CuAuSn (I4/mmm, #139), (001)-oriented surface, 19.2 Å film
functional: LDA
work function: 4.69 eV

SnSi$_2$CGe$_2$ (Imm2, #44), (100)-oriented surface, 7.2 Å film
functional: LDA
work function: 4.87 eV

MoN (molybdenum mononitride) (P6$_3$/mmc, #194), (10-10)-oriented surface, 9.8 Å film
functional: PBEsol
work function: 4.86 eV
experiment: MoN (phase not stated): work function 5.33 eV (capacitor top electrode material)

ordered Ge$_{0.5}$Sn$_{0.5}$I$_2$, silver atom occupying a tin lattice site in a sheet, 16.7% Ag
functional: rSCAN
work function: 6.05 eV

AgCu (P4/nmm, #129), (001)-oriented surface, 7.2 Å film
functional: r2SCAN
work function: 4.20 eV

VPtNi (Imm2, #44), (010)-oriented surface, 7.3 Å film
functional: PBE
work function: 4.55 eV

NbP (niobium monophosphide) (I4$_1$md, #109), (110)-oriented surface, 7.0 Å film
functional: LDA
work function: 4.22 eV

B2 nickel monoaluminide, (110)-oriented surface, 8.1 Å film
functional: r2SCAN
work function: 4.85 eV
experiment: work function 4.8 eV (single crystal, (110) face)